Calculated properties

- Li₂RhSb [F4̄3m], pH: 7: a Pourbaix diagram (r2SCAN, with tabulated energies of ions and oxides) Pourbaix decomposition energy at pH 7 and 0 V 1.15 eV/atom, fraction of non-O, non-H atoms dissolved or released as gas at pH 7 and 0 V 50 %, volume of oxygen-bearing solid decomposition products relative to the original volume at 0 V and pH 7 0.0